When lithium oxide (LiO3) (space group P42nm, No. 102) is calculated with r2SCAN, the largest atomic moment is 0.29 μB, the magnetisation is 0.00 T and the lead of parallel spins over the best other order is -3.7 meV per magnetic atom.
When C14 ZrMn2 is calculated with BEEF-vdW (remark: the magnetic order is undecided), the largest atomic moment is 1.69 μB, the magnetisation is 0.37 T, the size of the spin polarisation at Fermi level is 20 % and the lead of parallel spins over the best other order is -16 meV per magnetic atom.
When nickel molybdenum nitride (NiMoN2) (space group P63/mmc, No. 194) is calculated with r2SCAN, the largest atomic moment is 1.47 μB, the magnetisation is 0.00 T and the lead of parallel spins over the best other order is -48.4 meV per magnetic atom.
When α-NaFeO2 (space group R-3m, No. 166) is calculated with PBE, the largest atomic moment is 3.64 μB, the magnetisation is 0.00 T and the lead of parallel spins over the best other order is -129 meV per magnetic atom. Measurements on it find a saturation moment per atom of 1.25 μB (in a saturating field, pulsed-field magnetization to 25 T). Measurements on NaFeO2 (β, Pna21) find an ordered moment of 4.2 μB (for Fe, 290 K).